Simulation summary

Crystal; Space group; System; Method; Remark; Volume [Å³/atom]; expt.
1T-NbSe2; -; uniaxial strain ε = -2.4% along [11-20]; HSE06+D3(BJ); -; 19.6; unstrained NbSe2 (P-6m2): volume = 21.56 Å³/atom (diffraction)
Ta2PtSiGe; I4/m; -; HSEsol; -; 15.1; -
AgSbO2; R-3m; -; SevenNet-l3i5 (machine-learned potential); -; 15.9; -
GaAl6NAs6; Cm; uniaxial strain ε = +2.4% along [100]; MACE-MPA-0 (machine-learned potential); -; 21.4; -
hafnium iridium antimonide (HfIrSb); P4_2/mmc; -; PET-OMat-S (machine-learned potential); -; 21.6; -
titanium iron nitride (Ti7FeN2); Fm-3m; -; rMS-RPBEl; not the ground state; 14.1; -
In2GeS4; I-4m2; -; PET-OMat-S (machine-learned potential); -; 22.3; -
hafnium titanium nickel antimonide (Hf2Ti4NiSb); Pm; -1.6% isotropic strain within the (100) plane; HSE06; -; 17.2; -
Co3NiCu2; P4mm; +0.5% biaxial strain in the (001) plane; r2SCAN; -; 11.1; -
intermetallic Sc2Zn5In; Amm2; -; r2SCAN; -; 17.2; -
C9H6CrO3; P2_1/m; pressure: 2 GPa; LDA; -; 9.1; C9H6CrO3 (P21/m) at ambient pressure: volume = 11.10 Å³/atom (100 K, diffraction)
intermetallic Pd3PtNi6; Cm; Cm configuration, 36% heteroatomic pairs; PBEsol; -; 12.3; -
rock-salt NpS; -; -; HSE06; doubtful: the cells may be in different spin or electronic states, so their differences needn't come from the stated change; 21.3; -
MgCd3ZnS3Se2; Cm; Cm configuration, 42% heteroatomic pairs; HSE06; -; 25.0; -
intermetallic Sr12Ag2AlIn; Cmmm; -; PBEsol; -; 40.7; -
scandium copper oxide (Sc3CuO); Cmcm; pressure: 1.5 GPa; MACE-MPA-0 (machine-learned potential); -; 16.0; -